compound, space group, functional, volume [Å³/atom], experimental value
ZnIn2Se4, P-42m, DFT (PBEsol), 27, ZnIn2Se4 (I-4): volume 26.60 Å³/atom (diffraction)